| formula | space group | system | method | remark | result | measured |
|---|---|---|---|---|---|---|
| Sc2Ru3In | Cmmm | neutral missing scandium atom, relative to the pure elements, supercell of 24 atoms | r2SCAN+D3(BJ)+SOC | doubtful: it includes the strain energy of another functional's geometry | ΔE_f 4.67 eV | - |
| Ti3Zn2Ga | Cmmm | - | HSE12s+SOC | - | density of states N(E) averaged over approximately E_F ± 0.2 eV 0.657 states/eV per atom | - |
| Ga4Al3N7 | Cm | Mn substituting for Al (site 2 of 3), 11.1% Mn | r²SCAN | - | net spin magnetic moment per cell 4 μB; largest single-site spin moment (m_max) 3.331 μB | - |
| CTAS (Ca3Al3Si2TaO14) | - | neutral missing oxygen atom (next to 1 Al and 1 Si), relative to the pure elements, supercell of 46 atoms | PBEsol | - | ΔE_f 5.79 eV | - |
| CdMgHgZnS4 | C2 | - | MS0 | doubtful: it includes the strain energy of another functional's geometry | E_mix (ref. CdHg2ZnS4 and CdMg2ZnS4, both C2) 2.855 meV atom⁻¹ | - |
| Ti5WZn2 (100) surface | I4/mmm | d_slab = 6.8 Å | r2SCAN+SOC | - | calculated energy band gap 0.00 eV | - |
| Y6PdBi2 | P-62m | - | PET-MAD-S 1.6 (machine-learned potential) | - | isotropic shear modulus μ (Hill approximation) 31.48 GPa; aggregate Young's modulus Y (VRH) 80.09 GPa; C11 98.96 GPa; C12 41.65 GPa; C13 40.93 GPa; C33 83.98 GPa | - |
| Ba2SrCaP2O | Immm | - | optB88-vdW | - | bulk modulus B 52 GPa | - |
| Sc2InN3 | I4/mmm | - | r²SCAN | doubtful: two programs disagree under PBEsol | hole conductivity effective mass (directional harmonic mean) 0.495 m0 | - |
| ordered LaSe0.75S1.25 | P1 | - | vdW-DF-cx | doubtful: the gap is so narrow that the bands may be inverted | effective mass of electrons 0.42 m0 | - |
| YPt2Ge2 | Cmme | substitutional zinc impurity at the germanium site (4-fold site), 1 in every 12 substituted | PBEsol | - | substitutional energy 0.00 eV | - |
| PdSnS | P213 | neutral Sn vacancy, 24-atom cell, from the pure elements | r²SCAN | - | ΔE_f 2.95 eV | - |
| KGdS2 | R-3m | - | PBEsol | - | a-axis length 4.040 angstrom; c-axis length 21.74 angstrom; density 4.223 g/cm³; mean nearest-neighbor separation 2.864 angstrom; smallest interatomic separation 2.762 angstrom | a = 4.072 Å (X-ray diffraction) |
| WCu4Al3 (110) surface | P4/mmm | d_slab = 9.7 Å | r2SCAN+SOC | doubtful | density of states N(E) averaged over approximately E_F ± 0.2 eV 0.254 states/eV per atom | - |
| BeHg3S4 (100) surface | I-42m | d_slab = 8.4 Å | PBEsol | - | calculated energy band gap 0.92 eV | - |
| La2NiO4 | Cmce | - | r²SCAN | - | density of states N(E) averaged over approximately E_F ± 0.4 eV 0.214 states/eV per atom; spin polarization around the Fermi energy -66.80 %; largest single-site spin moment (m_max) 1.516 μB | ordered moment 1.7 μB (for Ni, roughly, by neutron diffraction) |
| CsIBrF | I4/mmm | - | HISS | - | effective mass of electrons 0.44 m0 | - |
| Mg5Se3STe | Cm | - | PET-OMAD-S (machine-learned potential) | - | polycrystalline transverse sound velocity 3.098 km/s; θ_D from elastic constants 371.6 K | - |
| Co2GaGe2 (0001) surface | P-3m1 | d_slab = 4.7 Å | HSE06 | doubtful: it includes the strain energy of another functional's geometry | surface energy 1.17 J/m² | - |
| Li2CaAg2As2 (10-11) surface | R-3m | d_slab = 3.7 Å | HISS | doubtful: it includes the strain energy of another functional's geometry | surface energy 0.91 J/m² | - |
| FeCr2Se4 (010) surface | C2/m | d_slab = 3.6 Å | HSE12 | doubtful | calculated energy band gap 1.02 eV | - |
| YbPt2 | Fd-3m | Au substituting for Pt, 1 in 16 | r²SCAN | - | substitutional energy 0.69 eV | - |
| LiPdH (110) surface | P4/mmm | d_slab = 15.6 Å | r²SCAN | - | WF 3.38 eV | - |
| Sr2AgCu3Sb4 | C222 | Ba substituting for Sr, 1 in 6 | PET-OMat-S (machine-learned potential) | - | substitutional energy -0.16 eV | - |
| Ga3Al2As3Sb2 (010) surface | Cm | d_slab = 4.1 Å | r2SCAN+rVV10 | - | calculated E_g (direct) 1.885 eV | - |
| CaAuBi2 | P4/nmm | neutral missing gold atom, calculated in a cell of 32 atoms | PBEsol | - | density of states N(E) averaged over approximately E_F ± 0.4 eV 0.534 states/eV per atom | - |
| In3Ga4As2Sb5 | P1 | substitutional sulfur impurity at the arsenic site (next to 3 Ga and 1 In), 1 in every 4 substituted | PBEsol | doubtful | substitutional energy -0.13 eV | - |
| Nb2MoZn | P4/mmm | substitutional titanium impurity at the niobium site, 1 in every 16 substituted | HSE06 | - | density of states N(E) averaged over approximately E_F ± 0.4 eV 0.409 states/eV per atom | - |
| PtPd3Ga4 | R3 | substitutional aluminum impurity at the gallium site (next to 6 Ga, 6 Pd and 1 Pt), 1 in every 16 substituted | PBEsol | - | substitutional energy -0.50 eV | - |
| Hf2AlN | R-3m | - | r²SCAN | - | calculated energy band gap 0.00 eV | - |
| Ti3AlC | C2/m | substitutional gold impurity at the titanium site, 1 in every 21 substituted | PBEsol | - | substitutional energy 2.06 eV | - |
| ordered Sn0.4Si0.2Ge0.4 | P1 | neutral missing silicon atom (next to 3 Ge and 1 Sn), calculated in a cell of 30 atoms | HSEsol | - | density of states N(E) averaged over approximately E_F ± 0.4 eV 0.141 states/eV per atom | - |